Calculated properties

TiBeGe [I4/mmm] by r2SCAN → mass density 5.33 g/cm^3, cohesive energy 4.55 eV/atom, density of states at the Fermi level 0.40 per eV per atom
tantalum borate [I41/amd, No. 141] by r2SCANh → magnetization M 0.00 μB/atom
Cu4Cs2ClF11 [C2, No. 5] by r2SCAN → mass density 4.52 g/cm^3, cohesive energy 3.58 eV/atom
TlWCl6 [P42/mmc] by r2SCAN+U+rVV10 (remark: the magnetic order is undecided) → magnetization M 0.12 μB/atom
barium iodide [Fm-3m, No. 225] by r2SCAN+rVV10 → mass density 4.63 g/cm^3, cohesive energy 3.77 eV/atom; vs measured: BaI2 (Pnma): density = 5.1 g/cm³ (298 K), cohesive energy = 237 kcal/mol
cadmium antimonide [Fm-3m, No. 225] by r2SCAN+rVV10 → volume 26.3 Å3/atom; vs measured: CdSb (Pbca): volume = 28.46 Å³/atom (diffraction)
InAlP2 [Pna21] by r2SCAN → r2SCAN-calculated ε_inf 8.30
LiVF3 [R32] by r2SCAN+rVV10, fully quasi-harmonic → r2SCAN full-QHA average linear CTE at 300 K 22.8 ×10⁻⁶ K⁻¹
Al3Zn3Zr2 [Im-3m, No. 229] by r2SCAN → volume 16.6 Å3/atom
MnI2·2H2O [Imm2] by r2SCAN+rVV10 → magnetization M 0.00 μB/atom
Ag4SrSb2 [R-3m, No. 166] by PBE → volume 23.9 Å3/atom; vs measured: volume = 23.19 Å³/atom (295 K, diffraction)
FeRb2O3 [Cmcm, No. 63], double counting: following, kelvin: 600 by PBEsol+DMFT at 600 K, paramagnetic → paramagnetic DMFT band gap 0.4 eV, largest persistent on-site moment along one axis in the paramagnetic DMFT solution 3.7 Bohr magnetons, largest equal-time local moment along one axis in DMFT 3.86 Bohr magnetons
LiAgS [P4/nmm] by r2SCAN → ΔH_f -0.79 eV/atom
erbium(III) chloride [R32, No. 155] by HSE06 (remark: 4f levels left out) → calculated E_g^dir 5.79 eV
MoSBr [P-1] by HSE06 → calculated band gap 1.09 eV
W9Nb [P4/mmm, No. 123] by r2SCAN → modulus of rigidity 146 GPa, Young's modulus E 378 GPa
hafnium nitride bromide [Pmmn, No. 59] by r2SCAN+rVV10 → volume 21.0 Å3/atom; vs measured: volume = 21.12 Å³/atom (diffraction)
PaNS [P4/nmm, No. 129] by r2SCAN → mass density 9.36 g/cm^3, cohesive energy 6.82 eV/atom
Mn2RbF6 [R-3m, No. 166] by r2SCAN+U → maximum on-site magnetic moment 4.01 Bohr magnetons, saturation magnetisation μ_0M_s 0.72 T, unsigned degree of spin polarisation at E_F 100 %, magnetic energy difference ΔE = E_other − E_FM (lowest-energy other order) 24 meV per magnetic atom
Na2BeAs2 [P-421m] by HSEsol → ΔH_f -0.39 eV/atom
Al5CrO8(OH)2 [P1] by r2SCAN+U → volume 8.0 Å3/atom
Mn2ZrGe2 [I4/mmm, No. 139] by r2SCAN → maximum on-site magnetic moment 2.64 Bohr magnetons, saturation magnetisation μ_0M_s 0.73 T, unsigned degree of spin polarisation at E_F 4 %, magnetic energy difference ΔE = E_other − E_FM (lowest-energy other order) 4 meV per magnetic atom
GaFe2Mn2N5 [C2, No. 5] by r2SCAN → volume 11.0 Å3/atom
magnesium pyrosulfate [C2, No. 5] by HSE06 → calculated E_g^dir 7.61 eV, mass density 2.39 g/cm^3, formation energy ΔE_cp relative to the most competing phases 41 meV atom⁻¹
NaRb3O [P63/mmc, No. 194] by HSE06 → calculated E_g^dir 0.84 eV
Al3Fe3Y2Lu [R-3m, No. 166] by r2SCAN → magnetization M 0.00 μB/atom
Ni4Cu3LiO8 [C2/m, No. 12] by r2SCAN → calculated band gap 0.00 eV
Fe2Se2Cl15 [P-1] by r2SCAN+rVV10 → volume 26.4 Å3/atom
FeRbIBr2 [Cm, No. 8] by r2SCAN → ΔH_f -1.07 eV/atom
ZrOSe [P4/nmm] by r2SCAN+D4 → ΔH_f -2.65 eV/atom
Al3Os2 [I4/mmm, No. 139] by r2SCAN → mass density 11.21 g/cm^3, formation energy ΔE_cp relative to the most competing phases 12 meV atom⁻¹, cohesive energy 5.96 eV/atom, density of states at the Fermi level 0.29 per eV per atom
In3Zr5B [P63/mcm, No. 193] by PBEsol → magnetization M 0.00 μB/atom